Simulation summary

DFT (PBEsol) gives the (0001) surface of geikielite (MgTiO3) in R-3 (9.2 Å film) an electron affinity χ of 2.3 eV. hybrid DFT (HSE06) gives a (11$\bar{2}$0)-oriented surface of ordered PbS$_{0.5}$Se$_{0.5}$ in #166 (8.5-Å-thick slab) an electron affinity χ of 3.2 eV. DFT (LDA) predicts that the (11-20) surface of GaAlNP in P3m1 (7.0 Å film) has an electron affinity χ of 4.5 eV. MS2 predicts that a (010)-oriented surface of ordered GeS$_{0.5}$Te$_{0.5}$ in #8 (8.1-Å-thick slab) has an electron affinity χ of 4.1 eV. DFT (PBEsol) predicts that a (11$\bar{2}$0)-oriented surface of ordered Sn$_{0.25}$Si$_{0.75}$ in #156 (H-passivated thin film, t = 8.0 Å) has an electron affinity χ of 3.2 eV. vdW-DF-cx gives a sheet of 2H-WS$_{2}$ (1-layer-thick film) an electron affinity χ of 3.9 eV. In experiments on WS2 (R3m), the electron affinity is 3.62 eV (film, 1 layer, inverse photoemission with UPS). DFT (PBE) predicts that a (100)-oriented surface of polar orthorhombic HfO$_{2}$ in #29 (7.8-Å-thick slab) has an electron affinity χ of 3.0 eV. Experimentally, HfO2 (phase not stated) has an electron affinity of 2.7 eV. DFT (PBEsol) predicts that a (100)-oriented surface of TiSiO$_{4}$ in #65 (9.4-Å-thick slab) has an electron affinity χ of 6.8 eV. DFT (r2SCAN) predicts that a (11$\bar{2}$0)-oriented surface of ordered Mg$_{0.5}$Cd$_{0.5}$Se in #160 (8.6-Å-thick slab) has an electron affinity χ of 3.8 eV. DFT (LDA) predicts that a sheet of CrPS4 in C2/m (2 layers) has an electron affinity χ of 5.3 eV. DFT (PBE) predicts that a sheet of Hf$_{3}$S$_{4}$Se$_{2}$ in #8 (1-layer-thick film) (remark: doubtful) has an electron affinity χ of 5.1 eV. r2SCAN+D3(BJ)-ATM gives a (11$\bar{2}$0)-oriented surface of Ga$_{2}$BSbAs$_{2}$ in #156 (7.8-Å-thick slab) an electron affinity χ of 4.2 eV. DFT (LDA) predicts that the (001) surface of gamma-SnF2 in P41212 (6.1 Å film) has an electron affinity χ of 3.1 eV. HSE06+D3(BJ) gives a (10$\bar{1}$0)-oriented surface of hexagonal CdSe (15.2-Å-thick slab) an electron affinity χ of 4.4 eV. As measured, CdSe (hexagonal, P63mc) has an electron affinity of 4.95 eV. DFT (LDA) gives the (001) surface of alpha-cristobalite-like CO2 in P41212 (12.7 Å film) an electron affinity χ of 3.9 eV. optB86b-vdW gives a sheet of 3R-MoSe$_{2}$ (3 layers thick) (remark: doubtful) an electron affinity χ of 4.1 eV.